Computed values

Ba2GaZn (No. 123) | PET-OMat-S (machine-learned potential) | atomic volume 35 Å³/atom
BaCa2P2 (P-3m1), -1.5% uniaxial strain along [11-20] | LDA | atomic volume 29 Å³/atom
CrNb7 (No. 65) | HSE06 | atomic volume 17 Å³/atom
BeCd2S2Te (No. 156) | PBEsol | atomic volume 24 Å³/atom
Mo3Ti (No. 225) | PET-OMAD-S (machine-learned potential) | atomic volume 15 Å³/atom
La2Cu (Pnnm) | r2SCAN+SOC | atomic volume 32 Å³/atom
NaS2Tl (No. 187) | SCAN | atomic volume 26 Å³/atom
CsRb2InCl4 (P2/m) | LDA | atomic volume 33 Å³/atom
ZrAu4Zn3 (P4/mmm) | PET-OMAD-S (machine-learned potential) | atomic volume 16 Å³/atom
FGdO (No. 129) | HSE06 | atomic volume 12 Å³/atom
CsCl-type MnPd, +1% biaxial strain in the (110) plane | HISS (remark: not the ground state) | atomic volume 16 Å³/atom [experiment: unstrained MnPd (Pm-3m): volume = 15.63 Å³/atom (diffraction)]
Ag2CuAl (Pmmm) | PBEsol | atomic volume 15 Å³/atom
MnPbRhTi (No. 216) | PBEsol | atomic volume 15 Å³/atom
Ba2CaS3 (P-3m1) | r²SCAN | atomic volume 30 Å³/atom
Ag2Cu (No. 140) | AM05 | atomic volume 15 Å³/atom
Au4CuSn3 (Pmm2) | r2SCAN+SOC | atomic volume 21 Å³/atom